Simulation summary

Crystal; Symmetry; Case; Functional; Average volume per atom [Å³ per atom]; experiment
rhombohedral ordered LiBr0.5Cl0.5; R-3m, No. 166; superlattice period 1 + 1; PBE; 19.0; -
orthorhombic MoGeSi; Cmmm, No. 65; -; r2SCAN; 14.2; -
monoclinic ordered SnS0.25Se0.75; Pm, No. 6; -; LDA; 25.0; -
cubic BeFeNiSi; F-43m, No. 216; -; SevenNet-0 (machine-learned potential); 9.7; -
orthorhombic AlAg; Pmma, No. 51; superlattice period 1 + 1; r2SCAN; 16.4; AlAg (R-3m): volume = 17.18 Å³/atom (diffraction)
CuAu-I-type GaAs0.5Sb0.5; -; -; PBE; 26.8; -
Au; Fm-3m; -; PW91; 18.2; volume = 16.96 Å³/atom (diffraction)
tetragonal BaSrTiSnO6; P4/mmm, No. 123; superlattice period 2 + 2; rigid-ion Morse (force field); 13.1; -
LiAg; R-3m; 2 + 2 superlattice; PET-OMat-S (machine-learned potential); 17.4; LiAg (Pm-3m): volume = 15.90 Å³/atom (diffraction)
monoclinic Al3Ga3As2Sb4; Pc, No. 7; superlattice period 2 + 2; PET-OMat-S (machine-learned potential); 28.0; -
orthorhombic lead titanate; Amm2, No. 38; -; PBEsol; 12.4; PbTiO3 (P4mm): volume = 12.63 Å³/atom (diffraction)
GaN; P63/mmc; -; PET-OMat-S (machine-learned potential); 11.6; GaN (P63mc): volume = 11.52 Å³/atom (diffraction)